At the WC level, FePtNi2 (Pmmm) (-0.8% biaxial strain in the (001) plane) shows a net magnetization of 1.1 μ_B/atom. At the PBE level, NbMoCo6 (P-6m2) (remark: doubtful) shows a net magnetization of 0.3 μ_B/atom. At the LAK level, K3MoI6 (Fm-3m) shows a net magnetization of 0.3 μ_B/atom. According to LDA+U, La2TiNiO6 (P4/mmm) (remark: doubtful) has a net magnetization of 0.2 μ_B/atom. At the RPBE+U level, LaGd3S6 (P3m1) shows a net magnetization of 2.1 μ_B/atom. According to WC, CoPt2Ni9 (P4/mmm) has a net magnetization of 0.7 μ_B/atom. According to PBEsol, Mn2Co2N (P4/mmm) (-1% equibiaxial strain in (110)) has a net magnetization of 1.1 μ_B/atom. At the PBE level, PbNdZnTaO6 (F-43m) shows a net magnetization of 0.3 μ_B/atom. According to PBE, CuCoPtNi (Pmmm) (+1.5% equibiaxial strain in (100)) has a net magnetization of 0.7 μ_B/atom. At the PBE level, Ge2FeTaO6 (P4/mmm) shows a net magnetization of 0.2 μ_B/atom. According to PBE, Fe3Co2Ni (P4/mmm) (+0.5% equibiaxial strain in (100)) has a net magnetization of 2.1 μ_B/atom. According to PBEsol, iron platinum (Pm-3m) (remark: not the ground state) has a net magnetization of 1.7 μ_B/atom. In the lab, FePt (P4/mmm) shows a net moment of 1.7 μB/atom. According to PBE, alpha-BFO (-1% equibiaxial strain in (10-10)) (remark: not the ground state) has a net magnetization of 0.8 μ_B/atom. Experimentally, BiFeO3 (perovskite) has a saturation moment per atom of 0.01 μB (in a saturating field, 5 K, weak ferromagnetism of canted antiferromagnet, epitaxial film, SQUID magnetometry). At the PBEsol level, LiCo3C (Pm-3m) shows a net magnetization of 0.4 μ_B/atom. According to r2SCAN, Sr2TaVO7 (Cmcm) has a net magnetization of 0.0 μ_B/atom. According to r2SCAN, Mn3SnAs4O16 (Pm) has a net magnetization of 0.5 μ_B/atom.